{"formula": "Ni₂Be₃Si", "sg": "R3̄m", "xc": "r²SCAN", "volume [Å³/atom]": 9.6}
{"formula": "PbTiO₃ (lead titanium oxide)", "sg": "R3m", "xc": "r²SCANh", "volume [Å³/atom]": 12.4, "observed": "PbTiO3 (P4mm): volume = 12.67 Å³/atom (158 K, diffraction)"}
{"formula": "HgCdBr₄", "sg": "R3̄m", "case": "wavelength: 355, thickness: 2000, diameter: 50, bias: 3, gap: HSE06, bands: semilocal", "xc": "HSE06, with r²SCAN's spin-orbit correction", "computed band gap in the photodiode [eV]": 2.93}
{"formula": "Zr2S3", "sg": "R-3m", "xc": "r²SCAN+rVV10", "density [g/cm³]": 4.47, "energy above competing phases [meV/atom]": 130, "cohesive energy [eV/atom]": 6.00, "states at Fermi level [per eV per atom]": 0.28, "observed": "Zr2S3 (cubic): density = 4.29 g/cm³ (theoretical density)"}
{"formula": "Mg4CdSe5", "sg": "P3m1", "case": "(11-20) surface", "xc": "r²SCAN+rVV10", "surface energy [J/m2]": 0.57}
{"formula": "AgAuI2", "sg": "Cc", "xc": "r²SCAN", "net magnetic moment [μB/atom]": 0.00}
{"formula": "SrBi₂Nb₈O₈F₃₂", "sg": "P2", "xc": "r²SCANh", "volume [Å³/atom]": 16.6}
{"formula": "Na₂CuAl₃Se₆", "sg": "C2/c", "xc": "r²SCAN", "density [g/cm³]": 3.86, "energy above competing phases [meV/atom]": -4, "cohesive energy [eV/atom]": 3.74}
{"formula": "CdTe3", "sg": "C2/c", "case": "temperature: 300", "xc": "r²SCAN+rVV10", "lattice thermal conductivity along c at 300 K by the Boltzmann equation in r2SCAN [W/(m K)]": 0.49}
{"formula": "CuNb3O8", "sg": "P21/c", "xc": "r²SCAN", "density [g/cm³]": 5.63, "energy above competing phases [meV/atom]": 18, "cohesive energy [eV/atom]": 6.40}
{"formula": "(111) Sc₄HO₂ surface", "sg": "P4̄2m", "xc": "r²SCAN+rVV10", "surface energy [J/m2]": 0.89}
{"formula": "Li₂AuSn₂", "sg": "I4₁/amd", "xc": "r²SCAN", "shear modulus [GPa]": 20, "Young's modulus [GPa]": 54}